First-principles data

We ran r2SCAN on MgIn2S4 (Fd-3m) and found that its highest Γ-point phonon frequency of the simulation cell is 353.9 1/cm. We ran PBE on InLiO (P4/mmm) and found that its D(E) averaged from about 0.4 eV below to about 0.4 eV above EF is 0.170 states/eV per atom. When a neutral antimony-on-nickel antisite defect (SbNi) in half-Heusler LuNiSb (F4̄3m) (24-atom cell) is calculated with r2SCAN, the average displacement of first-nearest-neighbor atoms away from the defect site is 0.239 Å and the max. displacement of host atoms is 0.300 Å. We ran LAK on a neutral B interstitial in TiNbB2 (Amm2) (28-atom cell, from the pure elements) (remark: doubtful: it includes the strain energy of another functional's geometry) and found that its E_form is 2.78 eV. When In substituting for W (site 3 of 3) in TaW3S4Se4 (P3m1) (1 in 9) is calculated with SevenNet-0 (machine-learned potential) (remark: doubtful: it includes the strain energy of another functional's geometry), the energy of substitution is 2.66 eV. When CoPdNi (P3m1) is calculated with EAM (force field), the Voigt–Reuss–Hill shear modulus is 55.82 GPa, the Hill Young's modulus EH is 150.1 GPa, the C11 is 254.7 GPa, the C12 is 122.7 GPa, the C13 is 104.6 GPa and the C33 is 268.9 GPa. When the (100) Cu₂GaBSe₄ surface (I4̄) (10.7 Å film) is calculated with LDA, the E_vac − E_VBM is 5.49 eV. When a strontium atom occupying a potassium lattice site (SrK) in rhombohedral potassium niobate (R3m) (1 in 7) is calculated with PET-OMat-S (machine-learned potential), the energy of substitution is -2.25 eV. When a neutral F interstitial in AlGa5As6 (Cm) (36-atom cell) is calculated with PBE, the max. displacement of host atoms is 0.416 Å. Experiment gives TaS2 (P63/mmc) a work function of 5.6 eV. When a nanosheet of 2H-tantalum disulfide (3 layers) is calculated with PBE, the work function Φ is 5.97 eV. In experiments on SiO2 (phase not stated), the electron affinity is 0.9 eV. When the (001) α-cristobalite silica surface (8.8 Å film) is calculated with r2SCAN, the E_vac − E_CBM is 4.19 eV. When the (010) Pb₃SSeTe surface (Imm2) (6.3 Å film) is calculated with PET-OMat-S (machine-learned potential), the E_surf is 0.06 J m⁻². When the (112̄0) Zn₅S₃Se₂ surface (R3m) (7.9 Å film) is calculated with PBE, the E_vac − E_VBM is 6.02 eV. When the (010) InAlB₂Sb₄ surface (Cm) (6.1 Å film) is calculated with PBE+D3(BJ) (remark: doubtful: the gap is so narrow that the bands may be crossed or inverted), the calculated Eg (direct) is 0.038 eV. We ran LDA on the (010) surface of CoNiSi2 (Pmc21) (5.8 Å film) (remark: doubtful: it includes the strain energy of another functional's geometry) and found that its E_surf is 3.68 J m⁻². We ran PBEsol on a (001)-oriented film of YNi (about 11 Å thick, with Cr for the outermost Ni) and found that its total magnetic moment per atom is 0.53 Bohr magnetons per atom. When a neutral sulfur-on-selenium antisite defect (SSe) (site 2 of 2) in Sn₄S₅Se₃ (Cm) (24-atom cell, from the pure elements) is calculated with PBEsol, the E_form is -0.15 eV. When the (010) Sc₂In₂AlN₅ surface (Imm2) (6.8 Å film) is calculated with PBEsol, the E_vac − E_VBM is 4.20 eV. When the (110) LiBi surface (P4/mmm) (9.4 Å film) is calculated with PBEsol (remark: doubtful), the D(E) averaged from about 0.2 eV below to about 0.2 eV above EF is 0.490 states/eV per atom. We ran WC on the (100) hafnium titanate surface (C2/m) (15.0 Å film) and found that its calculated Eg (direct) is 2.127 eV. We ran LAK on a nanosheet of WMoTe₂S₂ (remark: doubtful: it includes the strain energy of another functional's geometry) and found that its mixing energy relative to isostructural WMoTe₄ and WMoS₄ sheets is 15.28 meV/atom. When the (110) VAl surface (P4/mmm) (11.3 Å film) is calculated with PBEsol, the work function Φ is 4.34 eV. When a cadmium atom occupying a lithium lattice site (CdLi) (site 1 of 2) in Li₂TaNbO₆ (R3) (1 in 8) is calculated with PW91 (remark: doubtful: it includes the strain energy of another functional's geometry), the energy of substitution is 3.72 eV. When a cadmium atom occupying an indium lattice site (CdIn) in Sc₂InN₃ (P3̄m1) (1 in 8) is calculated with PET-MAD-S 1.6 (machine-learned potential), the energy of substitution is 1.26 eV.